Simulation summary

We ran HSE06 on intermetallic MoNi$_2$Ga in P4/mmm, #123 (constrained to the MoNi$_2$Al lattice) (remark: doubtful) and found that its Fermi velocity averaged over the Fermi surface is 5.247 10⁵ m/s.

We ran HISS on MgBi$_4$O$_8$ (magnesium bismuth oxide) in P$\bar{1}$, #2 (+1% equibiaxial strain in (001)) and found that its calculated electronic band gap is 2.62 eV.

When FrCsPb$_2$F$_6$ (francium cesium lead fluoride) in Fm$\bar{3}$m, #225 is calculated with B3LYP, the calculated electronic band gap is 4.52 eV.

When TiS (titanium sulfide) in P$\bar{6}$m2, #187 is calculated with optB88-vdW, the V/N is 15.0 A^3/atom. As measured, TiS (R-3m) has a volume of 14.86 Å³/atom (diffraction).

When LiBeSb (lithium beryllium antimonide) in P6$_3$mc, #186 is calculated with PBEsol (remark: without LO-TO splitting), the highest-frequency Γ mode without LO–TO splitting is 462 1/cm.

We ran PBEsol on InGaP2 in Cmmm (remark: doubtful) and found that its ε$_s$ is 12.5.

When BiSb3STe5 in Pm is calculated with r2SCAN+D3(BJ), the ΔH$_f$ is -0.19 eV/atom.

We ran vdW-DF-cx on ScAlO$_3$ (scandium aluminum oxide) in Pmc2$_1$, #26 and found that its harmonic mean of the directional hole effective masses is 0.992 m0.